According to MACE-MPA-0 (machine-learned potential), Y<sub>3</sub>AsBi<sub>2</sub> (P-3m1) has an elastic constant C44 of 47.15 GPa, a Poisson's ratio (Hill average) of 0.258, a longitudinal speed of sound in a polycrystal of 3.771 km/s, a transverse speed of sound in a polycrystal of 2.153 km/s and an elastic Debye temperature of 231.1 K. At the MACE-MPA-0 (machine-learned potential) level, Sc<sub>3</sub>Au<sub>2</sub>Zn (P4/mmm) shows an elastic constant C44 of 49.60 GPa, a Poisson's ratio (Hill average) of 0.278, a longitudinal speed of sound in a polycrystal of 3.924 km/s, a transverse speed of sound in a polycrystal of 2.176 km/s and an elastic Debye temperature of 268.5 K. At the EAM (force field) level, WTi<sub>2</sub>Al (P4<sub>2</sub>/mmc) shows an elastic constant C44 of 23.37 GPa, a Poisson's ratio (Hill average) of 0.360, a longitudinal speed of sound in a polycrystal of 5.352 km/s, a transverse speed of sound in a polycrystal of 2.502 km/s and an elastic Debye temperature of 322.0 K. According to r2SCAN, ordered Ta<sub>0.5</sub>Nb<sub>0.5</sub> (Fd-3m) has an elastic constant C44 of 40.63 GPa, a Poisson's ratio (Hill average) of 0.386, a longitudinal speed of sound in a polycrystal of 4.451 km/s, a transverse speed of sound in a polycrystal of 1.919 km/s and an elastic Debye temperature of 246.1 K. Measurements on Ta0.5Nb0.5 (alloy, Im-3m) find a Debye temperature of 239 K (calorimetric, T³ term of normal-state heat capacity). At the SevenNet-0 (machine-learned potential) level, ordered Ta<sub>0.25</sub>Nb<sub>0.75</sub> (P4/nmm) shows an elastic constant C44 of 1.83 GPa and a Poisson's ratio (Hill average) of 0.479. At the MACE-MPA-0+D3(BJ) (machine-learned potential) level, ordered Ga<sub>0.8</sub>Al<sub>0.2</sub>P<sub>0.6</sub>As<sub>0.4</sub> (R3m) shows an elastic constant C44 of 35.98 GPa, a Poisson's ratio (Hill average) of 0.294, a Vickers hardness (empirical estimate) of 6.142 GPa, a longitudinal speed of sound in a polycrystal of 5.697 km/s, a transverse speed of sound in a polycrystal of 3.079 km/s and an elastic Debye temperature of 369.5 K. According to MACE-MPA-0+D3(BJ) (machine-learned potential), BaZnOSe (P63mc) has an elastic constant C44 of 26.96 GPa, a Poisson's ratio (Hill average) of 0.315, a longitudinal speed of sound in a polycrystal of 3.995 km/s, a transverse speed of sound in a polycrystal of 2.078 km/s and an elastic Debye temperature of 243.4 K. According to SevenNet-l3i5 (machine-learned potential), Ca4CoCuAg2N2 (I4/mmm) has an elastic constant C44 of 32.97 GPa, a Poisson's ratio (Hill average) of 0.262, a longitudinal speed of sound in a polycrystal of 4.850 km/s, a transverse speed of sound in a polycrystal of 2.753 km/s and an elastic Debye temperature of 340.6 K.